DFT results

Crystal  Space group  Case  lab value  Theory  Remark  Result
Ba$_{2}$Sr$_{3}$Pd  Immm  (100) surface, film thickness 8.8 Å  -  HSE06 hybrid DFT  -  E$_{vac}$ − E$_{F}$ 2.5 eV
K$_{2}$Te$_{5}$  C2/m  -  -  r2SCAN meta-GGA  -  lattice parameter a 11.29 Å; lattice parameter b 9.076 Å; lattice parameter c 5.822 Å
Au5Ag6Ga  C2/m  neutral Au vacancy (next to 6 Ag and 6 Au), 36-atom cell  -  r2SCAN meta-GGA  -  average outward relaxation of the first-neighbor shell around the defect -0.053 Å; greatest distance moved by any host atom 0.070 Å
MgGa$_{3}$  Pm-3m  -  -  N12  doubtful  density of states within about 0.4 eV of the Fermi energy 0.411 states/eV per atom
β-indium(II) selenide  -  two-dimensional crystal, 1-layer slab  -  PET-OMAD-S+D3(BJ) (machine-learned potential)  -  energy of cleavage 0.5 J/m²
Nb$_{3}$S$_{4}$  P6$_{3}$/m  point defect $\mathrm{Mo_{Nb}}$, 1 out of 12  -  GFN1-xTB (tight binding)  -  density of states within about 0.4 eV of the Fermi energy 0.841 states/eV per atom
AuCuSn  P4/nmm  -  -  DFT (PBEsol)  -  n(589 nm) 1.942; 589 nm extinction coefficient 5.271; 193 nm extinction coefficient 1.825
V$_{2}$WMoSi$_{8}$  P2/m  point defect $\mathrm{Hf_{V}}$ (site 2 of 2), 1 out of 4  -  HSE06 hybrid DFT  -  density of states within about 0.4 eV of the Fermi energy 0.239 states/eV per atom
RuPS  P2$_{1}$/c  (100) surface, film thickness 5.3 Å  -  HSE06 hybrid DFT  -  calculated min. direct gap 0.509 eV
chalcopyrite silver gallium ditelluride  -  point defect $\mathrm{Co_{Ga}}$, 1 out of 8  -  DFT (PBEsol)  -  substitutional energy 1.5 eV
Sc$_{2}$Ni$_{2}$Si  C2/c  (010) surface, film thickness 5.0 Å  -  r2SCAN meta-GGA  -  density of states within about 0.2 eV of the Fermi energy 0.718 states/eV per atom
WMoS2Se2  P2/m  sheet, 3 layers  WMoS2Se2 (alloy, P63/mmc): optical gap 1.74 eV (nanostructure, UV-Vis absorbance)  MS1  -  calculated min. direct gap 1.588 eV
ScPd$_{14}$Ag  P4/mmm  point defect $\mathrm{v_{Pd}}$[0] (site 2 of 5), 32-atom supercell  -  r2SCAN+D3(BJ)  -  density of states within about 0.4 eV of the Fermi energy 1.079 states/eV per atom
TiTaW$_{2}$  F-43m  (110) surface, film thickness 4.5 Å  -  r2SCAN meta-GGA  -  density of states within about 0.2 eV of the Fermi energy 1.325 states/eV per atom
Nb$_{2}$WTiO$_{8}$  Cmmm  (010) surface, film thickness 10.3 Å  -  r2SCAN+rVV10  -  density of states within about 0.2 eV of the Fermi energy 0.506 states/eV per atom
TiTaCr$_{4}$  F-43m  point defect $\mathrm{Ti_{Cr}}$[0], 24-atom supercell  -  r2SCAN meta-GGA  -  average outward relaxation of the first-neighbor shell around the defect 0.050 Å; greatest distance moved by any host atom 0.054 Å